DFT results

* Ta (Im-3m, No. 229), (110) facet, 9.3 Å film: PBEsol surface energy 2.60 J/m2; vs experiment: Ta (Im-3m): mean surface energy = 2.5 J/m² (at the melting point)
* bcc Fe (Im-3m), (001) surface, 7.0 Å film: PET-OMat-S (machine-learned potential) surface energy 2.67 J/m2; vs experiment: Fe (Im-3m): mean surface energy = 2.1 J/m² (generally measured just below the melting point)
* SiO2 (P21, No. 4): PBEsol volume 15.3 Å³/atom; vs experiment: SiO2 (P3121): volume = 12.58 Å³/atom (diffraction)
* chalcopyrite CuAlS2 (I-42d): PBE+D3 (remark: doubtful: it includes the strain energy of another functional's geometry) formation energy -0.90 eV/atom